Task: estimate the r²SCAN+U result for Cs₂K₂Ti₃F₁₂ (No. 12).
Answer: ΔHf -3.37 eV/atom

Task: estimate the r²SCAN+D4 result for AgS (No. 164).
Answer: theoretical density 5.68 g/cc and DOS(EF) 0.266 per eV per atom

Q: What does DFT-HSE06 give for LiAg₂VO₄ (No. 121)?
A: The computed E_gap is 2.87 eV.

Task: estimate the DFT-r2SCAN result for HfVAl (No. 8).
Answer: magnetization 0.09 T

Q: What does G0W0 with the Bethe-Salpeter equation (from r²SCAN) give for lithium aluminum disulfide (No. 26)?
A: The computed Eg^opt (G0W0+BSE) is 5.11 eV, the G0W0-BSE energy of the first direct exciton is 5.13 eV and the computed electron–hole binding energy counted in the optical gap E_opt is 0.33 eV.

Task: estimate the DFT-r2SCAN result for RaNd₂FeO₅ (No. 140).
Answer: ΔHf -2.91 eV/atom

Task: estimate the r²SCAN+rVV10 result for NaTlTe2 (P63/mmc).
Answer: theoretical density 5.68 g/cc, cohesive energy per atom 2.61 eV/atom and DOS(EF) 0.062 per eV per atom

Task: estimate the r²SCAN+U result for FeScO₂(OH)₂ (No. 9).
Answer: energy by which FM order is favored over the best competing order -90 meV per magnetic atom

Task: estimate the DFT-r2SCAN result for Ca₅(BO₃)₃F (No. 8).
Answer: magnetic moment per atom 0.00 Bohr magnetons per atom

Task: estimate the DFT-r2SCAN result for gadolinium monosilicide (No. 62) (remark: the magnetic order is undecided).
Answer: magnetic moment per atom 0.00 Bohr magnetons per atom
When it is measured, the saturation moment per atom is 3.65 μB (single crystal, in a saturating field, 4.2 K, pulsed-field magnetization up to 40 T).

Task: estimate the HSEsol result for Ag4MgSnTe4 (Cm).
Answer: V/N 26.3 Å3/atom

Task: estimate the a fit to the RPA's screening (on r²SCAN's bands) result for Cs2HBr (R-3m).
Answer: inverse range of the dielectric screening 1.14 Å⁻¹

Task: estimate the DFT-PBE result for LuScAs (No. 129).
Answer: theoretical density 7.63 g/cc, E_hull (compound itself excluded from the hull) 11 meV/atom, cohesive energy per atom 4.72 eV/atom and DOS(EF) 0.68 per eV per atom

Task: estimate the DFT-PBE result for AgSnF₆ (No. 2).
Answer: computed smallest direct band-gap energy Eg,dir 0.70 eV

Q: What does DFT-r2SCAN give for KCuMgS₂ (No. 119)?
A: The V/N is 21.2 Å3/atom.

Task: estimate the PBEsol+DMFT at 600 K with a fixed double counting result for Co₄Ni₅H (No. 139) (double counting: fixed, kelvin: 600).
Answer: spectral weight on magnetic ions normalised to the total at the poorer edge of the DMFT energy gap, assigned 0 if there is no gap or a broad band sets it 0.0 % and mean long-time local moment on cobalt in dynamical mean-field theory 1.0 μ_B

Task: estimate the DFT-r2SCAN result for NaAuF4 (I4/mcm).
Answer: computed E_gap 2.59 eV

Q: What does DFT-r2SCAN give for BiAlO₃ (No. 57)?
A: The magnetic moment per atom is 0.00 Bohr magnetons per atom.

Task: estimate the DFT-PBE result for LiMgPtSb (F-43m).
Answer: ΔHf -0.45 eV/atom

Task: estimate the DFT-r2SCAN result for cesium metatitanate (No. 63).
Answer: ΔHf -2.60 eV/atom

Q: What does r²SCAN+U fit to orders give for CsFe₂F₇ (No. 26) (transition: Néel)?
A: The θCW (fit to energies of magnetic configurations) is -503 K, the magnon band width W_mag (fit to spin configurations) is 49 meV and the magnon velocity from energy mapping is 18.0 km s⁻¹.

Task: estimate the r²SCAN+rVV10 result for Sn2B2O3Te2 (P3) (no spin).
Answer: theoretical density 4.56 g/cc and cohesive energy per atom 5.14 eV/atom

Task: estimate the DFT-r2SCAN result for Hg₄FeSe₅ (No. 82).
Answer: V/N 28.0 Å3/atom

Q: What does the learned potential PET-MAD (on structures that it relaxed and DFT didn't) give for Li₆Sb₄S₉ (No. 12) (ion: Li, by: vacancy)?
A: The Em for Li vacancy migration (ML potential) is 0.33 eV.

Task: estimate the DFT-r2SCAN result for LiSrNbS₄ (No. 82).
Answer: magnetic moment per atom 0.00 Bohr magnetons per atom

Task: estimate the DFT-r2SCAN result for Fe3Ge4As3 (Im-3m).
Answer: V/N 14.5 Å3/atom

Q: What does r²SCAN+rVV10 give for SrAl₂Se₄ (No. 66)?
A: The ΔHf is -1.47 eV/atom.

Task: estimate the rev-vdW-DF2 result for HgAl₂Te₄ (No. 121).
Answer: theoretical density 5.63 g/cc and E_hull (compound itself excluded from the hull) 9 meV/atom
Measurements on HgAl2Te4 (chalcopyrite type, tetragonal, I-4) find a density of 5.816 g/cm³ (X-ray density).

Q: What does r²SCAN+rVV10 give for ordered Rb₂.₅Na₀.₅I₂ (No. 87)?
A: The computed E_gap is 1.27 eV.

Task: estimate the r²SCAN+rVV10 result for CdSbS2Cl (Pnma).
Answer: V/N 23.3 Å3/atom
In the lab, it shows a volume of 23.80 Å³/atom (293 K, diffraction).

Task: estimate the DFT-r2SCAN result for TaO(AsO₄) (No. 85).
Answer: ΔHf -2.21 eV/atom

Task: estimate the DFT-r2SCAN result for NbNiAl (No. 216).
Answer: ΔHf -0.40 eV/atom